Measurements on Pd (Fm-3m) find a shear modulus of 44 GPa (ultrasonic pulse-echo overlap), a Young's modulus of 124 GPa (298 K), a Poisson's ratio of 0.39 (fcc), a longitudinal speed of sound of 4.599 km/s (298 K, quasi-isotropic), a transverse speed of sound of 1900 m/s (fcc) and a Debye temperature of 283 K (fcc, 0 K, calorimetric).
Q: What does GGA-PBE give for Pd (Fm-3m)?
A: The shear modulus (Hill average) is 43.22 GPa, the Young's modulus (Hill average) is 119.5 GPa, the Poisson's ratio (Hill average) is 0.382, the longitudinal speed of sound in a polycrystal is 4.428 km/s, the transverse speed of sound in a polycrystal is 1.934 km/s and the elastic Debye temperature is 261.9 K.

Task: estimate the PET-OMat-S (machine-learned potential) result for Al5B2N7 (R3m, No. 160).
Answer: shear modulus (Hill average) 100.5 GPa, Young's modulus (Hill average) 260.7 GPa, elastic constant C11 326.1 GPa, elastic constant C12 190.5 GPa, elastic constant C13 90.04 GPa and elastic constant C33 538.6 GPa

In the lab, Te (P3221) shows a shear modulus of 16 GPa (trigonal), a Young's modulus of 41.2 GPa (A8), a C11 of 32.7 GPa (trigonal, single crystal), a C12 of 9 GPa (single crystal, 293 K, ultrasonic) and a C13 of 24.9 GPa (single crystal).
Task: estimate the r2SCAN meta-GGA result for Te-I.
Answer: shear modulus (Hill average) 11.37 GPa, Young's modulus (Hill average) 27.70 GPa, elastic constant C11 20.82 GPa, elastic constant C12 5.43 GPa and elastic constant C13 16.80 GPa

In the lab, Ti (P63/mmc) shows a shear modulus of 44.8 GPa (99.0% Ti) and a Young's modulus of 110 GPa (annealed).
Task: estimate the SevenNet-l3i5 (machine-learned potential) result for face-centered cubic Ti.
Answer: shear modulus (Hill average) 8.14 GPa, Young's modulus (Hill average) 23.85 GPa, elastic constant C11 114.4 GPa, elastic constant C12 108.9 GPa and elastic constant C44 16.14 GPa